GeSSe (P3m1) by optB88-vdW -> bulk modulus B 38 GPa
silicon-XII by spline MEAM (force field) (remark: doubtful) -> bulk modulus B 165 GPa; vs expt.: bulk modulus = 108 GPa (Si-XII (r8), pressure derivative fixed at 5, compression)
BiSb5Se9, atomically thin sheet, uniaxially strained in-plane by +2.4%, normal to a shortest lattice vector by GGA-PBEsol (remark: doubtful) -> directionally averaged hole effective mass (harmonic mean) 0.591 m0
PbCdTe2 (R-3m) by GGA-PBEsol -> enthalpy of formation -0.31 eV/atom
Ta3Nb3C2N4 (Cm), at a pressure of 2.5 GPa by PET-MAD-S 1.6 (machine-learned potential) -> atomic volume 10.7 Å^3/atom
CdZn2O3 (Imm2) by GGA-PBE -> theoretical energy band gap 0.15 eV
Pt2BC2 (I4/mmm) by GGA-PBEsol (remark: doubtful) -> avg. NN distance rNN 1.727 Å, unit cell dimension c 10.02 Å
Ba2InSbSe5 (Cmc21), under biaxial strain of +3% in the (001) plane, other dimensions fixed by LDA -> conduction-band effective mass 0.19 m0
TaNbN2 (C2/m) by GGA-PBE -> atomic volume 10.9 Å^3/atom
Re2SeTe3 (Imm2) by rev-vdW-DF2 -> atomic volume 24.1 Å^3/atom
ScGaO3 (R3c), -3% uniaxial strain along [0001] by GLLB-SC -> conduction-band effective mass 0.50 m0
rock-salt thallous chloride (Fm-3m) by GGA-PBE -> atomic volume 34.7 Å^3/atom; vs expt.: TlCl (Pm-3m): volume = 29.68 Å³/atom (diffraction)
MgZnAl4O8 (F-43m) by PBE+D4 -> directionally averaged hole effective mass (harmonic mean) 1.087 m0
MgP2ZrS6, atomically thin sheet by LDA -> DOS(EF) 0.521 states/eV per atom
Al3Ga2P5 (R3m) by GFN1-xTB (tight binding) -> atomic volume 21.8 Å^3/atom
WCo2 (Fd-3m) by GGA-PBEsol -> net magnetization 0.15 μB/atom
hafnium germanate (P21212) by MACE-MPA-0+D3(BJ) (machine-learned potential) -> atomic volume 10.7 Å^3/atom; vs expt.: HfGeO4 (I41/a): volume = 10.34 Å³/atom (diffraction)
In2Cu (Fm-3m), -0.8% axial strain in the [001] direction by LDA -> theoretical energy band gap 0.00 eV
Fe8Co7Ni (P4/mmm) by GGA-PBEsol -> mean density of states in a window of roughly ±0.4 eV centred on EF 0.762 states/eV per atom, spin polarization near the Fermi level -59.91 %, largest local magnetic moment (spin contribution) 2.842 μB
Ag3Cu2NiSn2 (R3m) by LDA -> enthalpy of formation 0.15 eV/atom
InAl2GaAs3Sb (P1), P1 ordering, 58% unlike pairs by LDA -> conduction-band effective mass 0.04 m0
Ge3Si7 (Cm) by GGA-PBE -> directionally averaged hole effective mass (harmonic mean) 0.173 m0
GeSiCSn (Cm), (001) in-plane biaxial strain of -0.75% by GGA-PBEsol -> atomic volume 17.8 Å^3/atom
ZrSnS2Se2 (P3m1) by PBE+D3(BJ) -> conduction-band effective mass 0.43 m0